{"formula": "HfS2", "case": "nanosheet", "xc": "DFT-PBEsol", "conduction band minimum below the vacuum level [eV]": 5.92}
{"formula": "(010)-oriented monoclinic NaOH surface", "case": "thickness t = 5.1 Å", "xc": "DFT-r2SCAN", "conduction band minimum below the vacuum level [eV]": 1.36}
{"formula": "orthorhombic GeS", "sg": "No. 62", "case": "nanosheet, 4 layers thick", "xc": "rVV10", "conduction band minimum below the vacuum level [eV]": 3.65, "experimental value": "GeS (Pnma): electron affinity 4.11 eV (photoemission ionisation energy minus band gap)"}
{"formula": "zinc-blende AlAs", "sg": "F-43m", "case": "(110) surface, 16.2 Å film", "xc": "DFT-PBE", "conduction band minimum below the vacuum level [eV]": 4.29, "experimental value": "AlAs (F-43m): electron affinity 3.5 eV (approximate value)"}
{"formula": "(11-20)-oriented Al2AsSb surface", "sg": "No. 160", "case": "thickness t = 8.5 Å", "xc": "DFT-PBE", "conduction band minimum below the vacuum level [eV]": 4.13}
{"formula": "(110)-oriented antifluorite Rb2Se surface", "case": "thickness t = 23.0 Å", "xc": "DFT-r2SCAN", "conduction band minimum below the vacuum level [eV]": 1.51}
{"formula": "CsBaI3", "sg": "Pnma", "case": "(010) surface, 10.5 Å film", "xc": "PBEsol+D3(BJ)", "conduction band minimum below the vacuum level [eV]": 2.24}
{"formula": "chalcopyrite ZnSiP2", "sg": "I-42d", "case": "(110) surface, 3.8 Å film", "xc": "DFT (LDA)", "conduction band minimum below the vacuum level [eV]": 4.54}